Calculated properties

Calculations on ordered SrHf$_{0.5}$Zr$_{0.5}$O$_3$ (P2$_1$/c) with r²SCAN, of the electrons alone, at long wavelengths yield a refraction index of 2.041 and a birefringence δ of 0.009. Calculations on Na2CaSiO4 (P213) (compare: mixture) with RPBE yield a volume calculated with the RPBE functional of 14.05 Å³ per atom and an energy of formation E$_f$ at the RPBE level of -2.304 eV atom⁻¹. When it is measured, the volume is 13.08 Å³/atom (diffraction). Calculations on Cu$_2$MnP$_2$ (P-4m2) with DFT (PBE) yield an atomic volume of 15.1 Å³ per atom. Calculations on Cu$_8$KSe$_2$ (Cmmm) with DFT (PBEsol) yield an electrical resistivity due to phonon scattering at room temperature along the least resistive direction of 14.71 μΩ cm, a ratio of the largest to the smallest principal resistivity of 7.63, a ρ$_{ph}$(77 K) from Ziman's resistivity formula of 4.58 μΩ cm, a temperature coefficient of resistivity (TCR) due to electron-phonon scattering at room temperature of 0.352 % per K, an electron mean free time in the Drude model at room temperature of 19.3 fs and a plasma frequency (PBEsol) of 3.20 eV. Calculations on titanium nitride fluoride (P2$_1$/c) with optB86b-vdW yield a ΔH$_f$ of -2.40 eV atom⁻¹. With DFT (PBEsol), we obtain for CuCaH$_3$ (Pm-3m) a mass density of 3.91 g/cm3 and a density of states at the Fermi level of 0.04 per eV per atom. Calculations on Zn$_{17}$Pb$_3$S$_{17}$ (P3m1) (wavelength: 555, thickness: 200) with PBEsol, for the best-conducting or the mean polarisation (remark: above a zero of ε1 at 0.80 eV that is too damped to count) yield a lowest plasmon energy for the most conductive or the average polarisation of 16.15 eV. With vdW-DF-cx, we obtain for TiPb$_2$O$_4$ (Imm2) a magnetic moment per atom of 0.00 Bohr magnetons per atom. Calculations on Ga$_3$MgLiAs$_4$ (P6$_3$mc) with the Wannier-Mott model (on r²SCAN's masses and permittivity) yield a Wannier-Mott exciton radius of 88.9 Å and a Wannier-Mott exciton binding energy of 0.008 eV. Calculations on Ca2BiAlO6 (R-3) with HSE06 hybrid DFT yield a magnetic moment per atom of 0.00 Bohr magnetons per atom. With GW (G0W0 from r²SCAN), we obtain for RhGaO$_3$ (R-3) (start: r²SCAN) a calculated bandgap of 2.96 eV. Calculations on RhIrBeB2 (P4/nmm) with HSE06 hybrid DFT yield a calculated bandgap of 0.00 eV. Calculations on TaAlY$_2$O$_7$ (P2$_1$) with r2SCAN meta-GGA yield a mass density of 6.45 g/cm3, a decomposition energy ΔE$_d$ (compound minus competing phases) of 68 meV atom⁻¹ and a cohesive energy of 7.14 eV atom⁻¹. With r²SCAN with independent particles and HSE06's gap, where absorption reaches 1 per μm, we obtain for HgZn3Ge2S8 (C2) a photon energy at α = 1 × 10⁴ cm⁻¹ of 3.16 eV. Calculations on V$_7$Nb$_6$ (R-3m) with DFT (PBE) yield a ΔH$_f$ of -0.02 eV atom⁻¹. Calculations on cesium hexafluorohafnate (P-3m1) (gap: own, wavelength: 589, thickness: 500) with r2SCAN meta-GGA yield a birefringence value (Δn) at λ = 589 nm of 0.019 and an Abbe value of 70.5. With HSE06 hybrid DFT, we obtain for GaZnBS$_4$ (I-4) a ΔH$_f$ of -0.73 eV atom⁻¹. Calculations on Li5N2H (Imm2) with r2SCAN meta-GGA yield a ⁷Li nuclear quadrupole resonance frequency of 0.296 MHz and a ⁷Li quadrupolar coupling constant of 0.591 MHz. With r²SCAN+rVV10, we obtain for trigonal antimony triiodide a DOS effective mass of electrons m$_{de}$ of 3.84 m₀, a smallest principal value of the conduction-band effective mass tensor of 0.89 m₀, a heaviest principal electron mass of 1.31 m₀, an energy separation to the next conduction band at the CBM of 0.18 eV, a hole DOS mass of 5.55 m₀ and an effective hole mass m$_h$* along the direction of smallest mass of 1.97 m₀. With Boltzmann equation in r²SCAN, we obtain for Cu4TiTe4 (I-42m) (temperature: 300) a κ$_l$,avg at room temperature (r²SCAN) of 3.7 W/mK, a lattice contribution to the thermal conductivity along the least conducting axis at room temperature, calculated by solving the BTE with the r²SCAN functional of 3.30 W/mK, a r2SCAN Boltzmann-transport lattice thermal conductivity anisotropy (highest/lowest direction) at room temperature of 1.20, a r2SCAN BTE mode-averaged phonon linewidth normalized by frequency at room temperature of 2.2 % and a coherence fraction κ$_C$/(κ$_P$ + κ$_C$) at room temperature from r2SCAN BTE calculations of 2 %. With time-dependent LDA, we obtain for zinc-blende lithium chloride a main EELS peak energy (TDDFT) of 15.6 eV. With PBEsol, from the optical spectrum, we obtain for WCrCo2B2 (Pmn21) (wavelength: 450, thickness: 10) a plasma frequency of the Drude term of 1.76 eV. Calculations on NbPS (Immm) with PBEsol, Reuss's bound at 300 K yield a Reuss-averaged bulk modulus at room temperature (PBEsol) of 148 GPa. With r²SCAN+rVV10, we obtain for TlAsO$_3$ (R-3) an atomic volume of 15.6 Å³ per atom. Calculations on InZnSrP$_2$ (R-3m) with HSE06 hybrid DFT yield a calculated minimum direct band gap of 1.43 eV. Calculations on HfCa$_2$O$_4$ (Pbam) with r2SCAN meta-GGA yield a DOS effective mass of electrons m$_{de}$ of 0.76 m₀, a smallest principal value of the conduction-band effective mass tensor of 0.46 m₀, a heaviest principal electron mass of 1.23 m₀, an energy separation to the next conduction band at the CBM of 0.50 eV, a hole DOS mass of 3.42 m₀ and an effective hole mass m$_h$* along the direction of smallest mass of 1.96 m₀. With r²SCAN+rVV10, we obtain for cesium lithium molybdate (I-4) a lowest zone-center optical phonon frequency of 45 cm^-1, a highest zone-centre phonon wavenumber with the longitudinal-optical (LO) correction of 945 cm^-1 and an average polar-mode frequency ⟨ω⟩ of 89 cm^-1. Calculations on TlGe2I5 (I4/mcm) with r²SCAN+rVV10, averaged at 300 K yield an average hole effective mass of 1.11 m₀. With DFT (PBE), we obtain for Nb$_2$GeH$_2$ (I4/mmm) a ΔH$_f$ of -0.22 eV atom⁻¹. Calculations on ThCdSe$_3$ (Cmcm) with HSE06 hybrid DFT yield a calculated bandgap of 1.71 eV. With r²SCAN+rVV10, we obtain for Ga$_2$Ti (I4$_1$/amd) an atomic volume of 15.2 Å³ per atom. With HSE06 hybrid DFT, we obtain for In$_2$BaTe$_4$ (I-4) a calculated bandgap of 1.84 eV.